## LiHSe (R3m)
DFT-PBEsol results
volume: 15.2 Å^3/atom

## Ca2NiAuN (P4/mmm)
SevenNet-l3i5 (machine-learned potential) results
volume: 18.8 Å^3/atom

## Au1 Mo1 Ti1 (P4/nmm)
SCAN results
volume: 16.0 Å^3/atom

## Ce1 Fe2 P2 (I4/mmm)
DFT (r2SCAN) results
volume: 14.7 Å^3/atom

## Se1 Te1 W1 (Pm)
optB88-vdW results
volume: 24.8 Å^3/atom

## Se2 Zr1 (R3̄m)
r2SCAN+D3(BJ) results
volume: 25.9 Å^3/atom

## Ag1 Au4 Sn3 (Pmm2), -2% axial strain in the [001] direction
optB88-vdW results
remark: doubtful: it relaxed to a cell whose proportions differ from the given one's by over 8%
volume: 23.2 Å^3/atom

## As2 La3 P1 (Immm)
hybrid DFT (HSE06) results
volume: 28.9 Å^3/atom

## Cu1 Pt1 W1 (P4/nmm), (110) in-plane biaxial strain of -1%
HISS+SOC results
volume: 14.0 Å^3/atom

## Hf1 N4 Ru1 Zr2 (P6̄m2)
DFT-PBEsol results
volume: 11.2 Å^3/atom

## Al2 Ta1 W1 (Cmmm)
hybrid DFT (HSE06) results
volume: 15.9 Å^3/atom

## S3 Se1 Te2 Zn6 (P3m1)
DFT-PBEsol results
volume: 22.5 Å^3/atom

## Al1 Cd3 O6 Sc1 (R3m), at a pressure of 8 GPa
DFT-PBEsol results
volume: 12.5 Å^3/atom

## N1 O1 V1 (P2₁/c)
DFT-PBEsol results
volume: 8.8 Å^3/atom

## Bi2 Sb2 Ti1 Zr3 (P3m1)
DFT-PBEsol results
volume: 24.1 Å^3/atom

## Ga1 In2 Zr1 (I4/mmm), at a pressure of 1.5 GPa
r2SCAN-L results
volume: 20.5 Å^3/atom

## Ti2PdRhZn2In2 (P-4m2)
DFT (LDA) results
volume: 15.3 Å^3/atom

## chalcopyrite CuGaSe2 (I-42d), +2.25% biaxial strain in the (110) plane
DFT (r2SCAN) results
volume: 22.5 Å^3/atom
lab value: unstrained CuGaSe2 (I-42d): volume 21.76 Å³/atom (293 K, diffraction)

## Cu2 Mg1 Se3 Si1 Te1 (Cm)
hybrid DFT (HSE06) results
volume: 23.6 Å^3/atom

## Os1 Pd1 Sb1 (F4̄3m)
hybrid DFT (HSE06) results
volume: 18.4 Å^3/atom

## CaSrGaSi (Amm2)
DFT (r2SCAN) results
volume: 27.3 Å^3/atom

## Al2 Se3 (Cc)
r2SCAN+rVV10 results
volume: 24.8 Å^3/atom
lab value: volume 24.63 Å³/atom (diffraction)

## GeSi2 (P3m1), +2.4% uniaxial strain along [0001]
DFT (r2SCAN) results
volume: 21.2 Å^3/atom

## Li2 Pt1 Sc1 (P4/mmm), at a pressure of 10 GPa
DFT-PBEsol results
volume: 14.5 Å^3/atom